Computed values

Q: What does DFT (PBE) give for MnGeO4 (space group Cmmm) (remark: not the ground state)?
A: The Hill shear modulus is 96.42 GPa, the aggregate Young's modulus Y (VRH) is 251.6 GPa, the maximum local spin moment is 2.697 μ_B, the Poisson's ratio (Hill) is 0.305, the polycrystalline longitudinal elastic wave velocity v_l is 7.902 km/s and the polycrystalline transverse sound velocity is 4.188 km/s.

Q: What does PET-OMat-S (machine-learned potential) give for Al4SbAs2P (space group P-42m)?
A: The Hill shear modulus is 36.45 GPa, the aggregate Young's modulus Y (VRH) is 91.94 GPa, the C11 is 96.97 GPa, the C12 is 46.89 GPa, the C13 is 47.81 GPa and the C33 is 98.01 GPa.

Q: What does DFT (PBEsol) give for ordered Cd0.5Zn0.5S (space group No. 160)?
A: The Hill shear modulus is 23.76 GPa, the aggregate Young's modulus Y (VRH) is 63.83 GPa, the C11 is 102.5 GPa, the C12 is 48.79 GPa and the C13 is 46.94 GPa.

Q: What does PET-OMat-S (machine-learned potential) give for akimotoite (MgSiO3) (space group R-3)?
A: The Hill shear modulus is 118.3 GPa, the aggregate Young's modulus Y (VRH) is 293.4 GPa, the C11 is 416.7 GPa, the C12 is 137.3 GPa, the C13 is 68.13 GPa and the C33 is 336.0 GPa.
In the lab, it shows a shear modulus of 132 GPa (akimotoite), a C11 of 472 GPa (ilmenite, single crystal), a C12 of 168 GPa (ilmenite structure, 298 K), a C13 of 78 GPa (single crystal, Brillouin spectroscopy at room conditions) and a C33 of 382 GPa (ilmenite, single crystal). In the lab, MgSiO3 (phase not stated) shows a Young's modulus of 90 GPa (ceramic).

Q: What does DFT (PBE) give for YInN2 (space group P4/mmm)?
A: The Hill shear modulus is 99.18 GPa, the aggregate Young's modulus Y (VRH) is 244.1 GPa, the C11 is 296.1 GPa, the C12 is 63.23 GPa, the C13 is 93.39 GPa and the C33 is 266.2 GPa.

Q: What does DFT (PBEsol) give for AlGaPN (space group No. 6) (remark: doubtful)?
A: The Hill shear modulus is 68.71 GPa, the aggregate Young's modulus Y (VRH) is 173.0 GPa, the Poisson's ratio (Hill) is 0.259, the estimated Vickers hardness (empirical correlation) is 10.38 GPa, the polycrystalline longitudinal elastic wave velocity v_l is 7.323 km/s and the polycrystalline transverse sound velocity is 4.175 km/s.

Q: What does PET-OMat-S (machine-learned potential) give for Ga5InAs6 (space group No. 156)?
A: The Hill shear modulus is 34.09 GPa, the aggregate Young's modulus Y (VRH) is 85.06 GPa, the C11 is 105.8 GPa, the C12 is 33.11 GPa, the C13 is 27.43 GPa and the C33 is 117.8 GPa.

Q: What does PET-MAD-S 1.6 (machine-learned potential) give for TiMoSe4 (space group No. 74)?
A: The Hill shear modulus is 45.28 GPa, the aggregate Young's modulus Y (VRH) is 108.0 GPa, the Poisson's ratio (Hill) is 0.193, the polycrystalline longitudinal elastic wave velocity v_l is 4.450 km/s, the polycrystalline transverse sound velocity is 2.745 km/s and the Debye temperature Θ_D from the average sound velocity is 325.9 K.

Q: What does Stillinger-Weber (force field) give for ordered ZnS0.5Se0.5 (space group No. 115)?
A: The Hill shear modulus is 35.23 GPa, the aggregate Young's modulus Y (VRH) is 92.76 GPa and the structural energy difference relative to the Cm form is 1.41 meV per atom.

Q: What does MACE-MPA-0 (machine-learned potential) give for Na6Te5O (space group No. 157)?
A: The Hill shear modulus is 5.59 GPa, the aggregate Young's modulus Y (VRH) is 15.33 GPa, the Poisson's ratio (Hill) is 0.370, the polycrystalline longitudinal elastic wave velocity v_l is 2.798 km/s, the polycrystalline transverse sound velocity is 1.271 km/s and the Debye temperature Θ_D from the average sound velocity is 134.9 K.

Task: estimate the PET-OMat-S (machine-learned potential) result for ordered Ta0.5Nb1.5AsN (space group No. 25).
Answer: Hill shear modulus 117.1 GPa, aggregate Young's modulus Y (VRH) 298.3 GPa, Poisson's ratio (Hill) 0.273, polycrystalline longitudinal elastic wave velocity v_l 6.392 km/s, polycrystalline transverse sound velocity 3.571 km/s and Debye temperature Θ_D from the average sound velocity 486.4 K

Task: estimate the PET-OMat-S (machine-learned potential) result for ordered Ge1.5Si1.5N4 (space group No. 5).
Answer: Hill shear modulus 127.4 GPa, aggregate Young's modulus Y (VRH) 319.2 GPa, Poisson's ratio (Hill) 0.253, estimated Vickers hardness (empirical correlation) 19.23 GPa, polycrystalline longitudinal elastic wave velocity v_l 9.150 km/s and polycrystalline transverse sound velocity 5.260 km/s

Q: What does DFT (PBE) give for Si-III?
A: The Hill shear modulus is 60.32 GPa, the aggregate Young's modulus Y (VRH) is 145.4 GPa, the structural energy difference relative to the C2/m form is 89.23 meV per atom, the estimated Vickers hardness (empirical correlation) is 9.108 GPa, the polycrystalline longitudinal elastic wave velocity v_l is 8.033 km/s and the polycrystalline transverse sound velocity is 4.893 km/s.
When Si (Fd-3m) is measured, the shear modulus is 66.7 GPa (298 K, Voigt-Reuss-Hill average) and the Vickers hardness is 12 GPa. When Si (cubic, Fd-3m) is measured, the longitudinal speed of sound is 8.98 km/s (0 K) and the transverse speed of sound is 5.344 km/s (0 K). When Si (diamond, Fd-3m) is measured, the Young's modulus is 169 GPa (298 K, in the (111) plane).

Q: What does MACE-MPA-0 (machine-learned potential) give for PbSi4C3Ge2 (space group I-4m2) (remark: doubtful: it relaxed to a cell whose proportions differ from the given one's by over 8%)?
A: The Hill shear modulus is 38.32 GPa, the aggregate Young's modulus Y (VRH) is 103.0 GPa, the C11 is 158.7 GPa, the C12 is 60.49 GPa, the C13 is 99.08 GPa and the C33 is 173.0 GPa.

Task: estimate the DFT (PBEsol) result for ordered PbS0.5Se0.5 (space group No. 166).
Answer: Hill shear modulus 31.48 GPa, aggregate Young's modulus Y (VRH) 79.72 GPa, structural energy difference relative to the C2/m form -2.53 meV per atom, Poisson's ratio (Hill) 0.266 and polycrystalline longitudinal elastic wave velocity v_l 3.498 km/s

Q: What does SevenNet-l3i5+D3(BJ) (machine-learned potential) give for Mg2TiGeO6 (space group No. 146)?
A: The Hill shear modulus is 84.04 GPa, the aggregate Young's modulus Y (VRH) is 217.3 GPa, the C11 is 325.0 GPa, the C12 is 148.4 GPa, the C13 is 94.94 GPa and the C33 is 266.6 GPa.

Task: estimate the PET-MAD-S 1.6+D3(BJ) (machine-learned potential) result for SnSi2N4 (space group Imma).
Answer: Hill shear modulus 199.6 GPa, aggregate Young's modulus Y (VRH) 478.0 GPa, Poisson's ratio (Hill) 0.197, estimated Vickers hardness (empirical correlation) 30.14 GPa, polycrystalline longitudinal elastic wave velocity v_l 9.710 km/s and polycrystalline transverse sound velocity 5.964 km/s

Task: estimate the PET-OMat-S (machine-learned potential) result for Zr3CN2 (space group Immm).
Answer: Hill shear modulus 149.1 GPa, aggregate Young's modulus Y (VRH) 368.5 GPa, Poisson's ratio (Hill) 0.236, polycrystalline longitudinal elastic wave velocity v_l 7.867 km/s, polycrystalline transverse sound velocity 4.623 km/s and Debye temperature Θ_D from the average sound velocity 658.2 K

Q: What does GFN1-xTB (tight binding) give for diamond-cubic Ge (space group No. 227)?
A: The Hill shear modulus is 33.98 GPa, the aggregate Young's modulus Y (VRH) is 87.66 GPa, the C11 is 105.3 GPa, the C12 is 51.61 GPa, the C44 is 39.80 GPa and the Poisson's ratio (Hill) is 0.290.
In the lab, it shows a shear modulus of 56.4 GPa (isotropic-solid value), a Young's modulus of 132 GPa, a C11 of 129 GPa (single crystal, 300 K), a C12 of 48.23 GPa (single crystal, 298 K), a C44 of 67 GPa (cubic, single crystal, 298 K, adiabatic) and a Poisson's ratio of 0.27 (298 K).

Q: What does DFT (PBE) give for ordered In0.5Al0.5As0.5Sb0.5 (space group No. 160) (remark: doubtful)?
A: The Hill shear modulus is 25.52 GPa, the aggregate Young's modulus Y (VRH) is 65.12 GPa, the C11 is 86.91 GPa, the C12 is 33.05 GPa, the C13 is 25.29 GPa and the C33 is 94.82 GPa.

Task: estimate the r2SCAN meta-GGA result for AlSb (space group F-43m).
Answer: Hill shear modulus 32.36 GPa, aggregate Young's modulus Y (VRH) 81.36 GPa, C11 86.09 GPa, C12 40.71 GPa and C44 41.05 GPa
Measurements on AlSb (F-43m) find a shear modulus of 31.9 GPa, a Young's modulus of 79.4 GPa (zincblende, isotropic polycrystal average), a C11 of 87.69 GPa (single crystal, 298 K), a C12 of 43.41 GPa (zinc blende, 300 K) and a C44 of 40.76 GPa (single crystal, 298 K).

Q: What does MACE-MPA-0 (machine-learned potential) give for Y3InO (space group Pm-3m)?
A: The Hill shear modulus is 46.38 GPa, the aggregate Young's modulus Y (VRH) is 114.2 GPa, the C11 is 126.9 GPa, the C12 is 42.62 GPa, the C44 is 49.43 GPa and the Poisson's ratio (Hill) is 0.231.

Q: What does PET-OMat-S (machine-learned potential) give for WTeO6 (space group No. 123)?
A: The Hill shear modulus is 131.2 GPa, the aggregate Young's modulus Y (VRH) is 317.4 GPa, the C11 is 562.1 GPa, the C12 is -4.69 GPa, the C13 is -2.34 GPa and the C33 is 533.2 GPa.

Task: estimate the rigid-ion Morse (force field) result for ordered Sn0.5Ge0.25Si0.25O2 (space group No. 12).
Answer: Hill shear modulus 130.0 GPa, aggregate Young's modulus Y (VRH) 332.9 GPa, Poisson's ratio (Hill) 0.281, polycrystalline longitudinal elastic wave velocity v_l 8.276 km/s, polycrystalline transverse sound velocity 4.569 km/s and Debye temperature Θ_D from the average sound velocity 695.3 K